DFT results

When ZnCaSr₄ (space group #123) (-3.6% (001) biaxial strain, out-of-plane dimension fixed) is calculated with PBEsol+D3(BJ), the N(E) within ~0.2 eV of E_F is 1.116 states/eV per atom.
When PdCaGe (space group #14) is calculated with DFT-r2SCAN, the N(E) within ~0.4 eV of E_F is 0.371 states/eV per atom, the Hill shear modulus is 27.74 GPa, the Hill Young's modulus E_H is 72.70 GPa, the Hill-averaged Poisson ratio is 0.310, the isotropic aggregate V_P is 4.136 km/s and the polycrystalline transverse sound velocity is 2.170 km/s.
When Al₆CoRu₅ (space group #65) is calculated with DFT-PBEsol, the N(E) within ~0.4 eV of E_F is 0.727 states/eV per atom.
We ran HSE06+D3 on C₂H₇N₃S₂ (space group #2) (remark: doubtful: two programs disagree under rVV10) and found that its directionally averaged hole effective mass (harmonic mean) is 4.619 m₀.
When TiAg₂SSe₂ (space group #36) is calculated with PET-OMAD-S (machine-learned potential), the average volume per atom is 22.9 Å3/atom.
Experimentally, TiRu (Pm-3m) has a volume of 14.42 Å³/atom (diffraction). When B2 TiRu (space group Pm-3m) is calculated with DFT-HSE06, the average volume per atom is 14.3 Å3/atom.
We ran DFT-r2SCAN on Co₅Mo (space group #65) ((100)-plane biaxial strain: +3%) and found that its theoretical band gap is 0.00 eV.
We ran SCAN on PdGeS₃ (space group #12) (remark: doubtful: it includes the strain energy of another functional's geometry) and found that its enthalpy of formation is -0.45 eV/atom.
We ran DFT-HSE06 on Zn3Hg2S4Te (space group Imm2) and found that its theoretical smallest direct gap is 0.900 eV.
When PtNb (space group #166) is calculated with PET-OMAD-S (machine-learned potential), the Θ_D (elastic) is 281.0 K.
We ran DFT-PBEsol on ThCr2Ge2 (space group I4/mmm) (at 2.5 GPa) and found that its average volume per atom is 17.4 Å3/atom.
When Ta2GaSe2 (space group R-3m) (-1.5% biaxial strain in the (0001) plane) is calculated with r2SCAN+D3(BJ), the lattice parameter along the a axis is 3.213 angstrom, the c lattice constant is 32.14 angstrom, the volumetric mass density is 10.22 g cm⁻³, the mean distance to the closest neighbouring atom is 2.583 angstrom, the shortest Se nearest-neighbour distance is 2.534 angstrom and the longest Se–X distance (X = first-shell neighbor) is 2.534 angstrom.
When BiKSSe (space group #10) is calculated with r2SCANh (remark: doubtful: it includes the strain energy of another functional's geometry), the energy measured from that of the R3m ordering with an unlike-pair fraction of 33% is 7.406 meV per atom.
When MoTiZr₂N₄ (space group #10) ((100)-plane biaxial strain: +1.5%) is calculated with DFT-r2SCAN, the average volume per atom is 11.1 Å3/atom.
When Ni₇Ta (space group #225) (+3% [110] uniaxial strain, lateral dimensions fixed) is calculated with DFT-PBEsol, the N(E) within ~0.2 eV of E_F is 1.292 states/eV per atom, the E(ε) − E(0) is 10.75 meV per atom and the uniaxial stress σ (positive in tension) is 9.989 GPa.
We ran DFT-PBEsol on Mg2ScAl (space group I4/mmm) (on the lattice of Mg2ScZn) and found that its theoretical band gap is 0.00 eV.